QSGW predicts that Na3TeF [Pm-3m] (at 2 GPa) has a calculated minimum direct energy gap of 5.495 eV.
DFT-PBEsol gives YZn2GaAl [Imm2] an E_f of -0.46 eV/atom.
HSE06+BSE predicts that ordered BeS0.5Se0.5 [P-4m2] (+1.6% uniaxial strain along [110]) has an index of refraction at 589 nm (excitons included) of 2.555.
DFT-r2SCAN gives ScAl2N3 [P-6m2] (-1.5% uniaxial strain along [1-100]) a wavenumber of the lowest-lying optical phonon at the Brillouin zone centre (negative if imaginary) of 100.2 1/cm.
PET-OMat-S (machine-learned potential) predicts that Co6ZnGaSi4 [P6/mmm] has a wavenumber of the lowest-lying optical phonon at the Brillouin zone centre (negative if imaginary) of 32.30 1/cm.
DFT-PBEsol gives SrPb2Bi [P4/mmm] (+1.6% biaxial strain in the (110) plane) a length of lattice vector a of 4.910 Å, a unit-cell parameter c of 5.188 Å, a theoretical density of 9.441 g cm⁻³, an average nearest-neighbor distance of 3.428 Å, a shortest Sr–neighbor distance in the first coordination shell of 3.428 Å and a maximum first-shell bond length around strontium of 3.572 Å.
In experiments on TaNi2 (I4/mmm), the volume is 13.11 Å³/atom (diffraction). revTPSS predicts that TaNi2 [Fd-3m] has an average volume per atom of 12.5 Å3/atom.
PBEsol+U gives delafossite ScCuO2 [R-3m] (+1.5% biaxial strain in the (11-20) plane) an energy difference ΔE with respect to the unstrained lattice of 5.242 meV/atom and a direction-averaged in-plane stress σip (positive for tension) of 4.803 GPa.
HSE06+D3(BJ) gives V2MoS5Te [P3m1] (on the lattice of W2MoS5Te) a density of electronic states g(E) within roughly 0.2 eV on either side of the Fermi level of 0.084 states/eV per atom, a spin polarisation near the Fermi level of 15.98 % and a maximum local spin moment of 1.279 Bohr magnetons.
r2SCAN+SOC gives Bi2Sn3Sb6 [R3m] an average volume per atom of 31.1 Å3/atom.
DFT-HSE06 gives CaIn2S3O [Cm] a calculated minimum direct energy gap of 2.560 eV.
DFT-PBEsol gives Si5C [Imm2] a density of electronic states g(E) within roughly 0.2 eV on either side of the Fermi level of 0.081 states/eV per atom, a direction-averaged Drude plasma frequency of 1.709 eV and a ρ × λ (directional average) of 80.95 10⁻¹⁶ Ω m².
r2SCAN-L gives TaNbN [P31m] a calculated band gap Eg of 0.00 eV.
DFT-r2SCAN predicts that LaPtSbO6 [P312] (-1.6% biaxial strain in the (0001) plane) has a static εr of 13.0.
DFT-PBEsol predicts that Ba4Tl3InBi2As2 [Cm] has an average nearest-neighbor distance around As (CN = 6) of 3.097 Å and an average nearest-neighbor distance around Bi (CN = 6) of 3.252 Å.
rVV10 gives TaZr2S5Se [P3m1] a density of electronic states g(E) within roughly 0.2 eV on either side of the Fermi level of 0.436 states/eV per atom, a G_VRH of 21.45 GPa, a Hill-averaged Young's modulus of 55.47 GPa, an elastic tensor component C11 of 142.9 GPa, an elastic tensor component C12 of 54.27 GPa and an elastic tensor component C13 of 11.10 GPa.
vdW-DF-cx predicts that LaSb2O4Br [P4/mmm] has an E_f of -2.20 eV/atom.
DFT-PBEsol gives Hg2ZnSeTe2 [Imm2] (-3.6% uniaxial strain along [100], other dimensions held) (remark: without LO-TO splitting) a top zone-centre optical mode of 197 1/cm.
DFT-r2SCAN predicts that SnHg4Se5 [I-4] has a hole effective mass (harmonic mean over directions) of 1.857 m0.
PET-OMat-S (machine-learned potential) gives HfGaAl2 [I4/mmm] an E_f of -0.40 eV/atom.
DFT-r2SCAN predicts that Mo3Nb [Cmcm] (on the lattice of Ta3Nb) has an electron-phonon resistivity at 300 K of 7.2 μΩ·cm.
AM05+SOC predicts that Ti3Ni2Ga [P4/mmm] (on the lattice of Sc3Ni2Ga) has a density of electronic states g(E) within roughly 0.2 eV on either side of the Fermi level of 1.529 states/eV per atom, a maximum local spin moment of 0.279 Bohr magnetons and a largest orbital moment magnitude on any atom of 0.005 Bohr magnetons.
DFT (LDA) gives Ba4ZnCdAs4 [Cm] (remark: doubtful: it includes the strain energy of another functional's geometry) an E_f of -0.96 eV/atom.
DFT-PBEsol predicts that HfNbTa2Ge2 [Cmcm] (at 5 GPa) (remark: without LO-TO splitting) has a top zone-centre optical mode of 283 1/cm.
MACE-MPA-0 (machine-learned potential) predicts that Pt6AlGe [I-42m] has a G_VRH of 57.46 GPa, a Hill-averaged Young's modulus of 158.7 GPa, an elastic tensor component C11 of 315.3 GPa, an elastic tensor component C12 of 149.6 GPa, an elastic tensor component C13 of 196.0 GPa and an elastic tensor component C33 of 289.1 GPa.
DFT-PBEsol gives AgCo4Sn [F-43m] a calculated band gap Eg of 0.00 eV.
MS2 predicts that antifluorite Mg2C has an E_f of 0.22 eV/atom.
DFT (LDA) predicts that CdZn4Se4Te [R3m] has a calculated band gap Eg of 0.00 eV.
SOGGA11 gives SnGeSiO6 [P312] a calculated minimum direct energy gap of 2.826 eV.
DD-r2SCANH gives Ce2N2Se [P-3m1] (-3% biaxial strain in the (0001) plane) a calculated minimum direct energy gap of 1.783 eV.
DFT-PBEsol predicts that Nb3TiC2N2 [Pmm2] (on the lattice of Nb3VC2N2) has a density of electronic states g(E) within roughly 0.2 eV on either side of the Fermi level of 0.349 states/eV per atom.
r2SCAN+D3(BJ) gives Ba2CuZn [R3m] (at 4.5 GPa) a density of electronic states g(E) within roughly 0.2 eV on either side of the Fermi level of 0.810 states/eV per atom and an average electron speed at the Fermi level of 3.625 10⁵ m/s.